MnP-type NiSi was studied in DFT-r2SCAN, where its atomic volume equals 11.9 Å^3/atom. Measurements on NiSi (Pnma) find a volume of 12.10 Å³/atom (diffraction).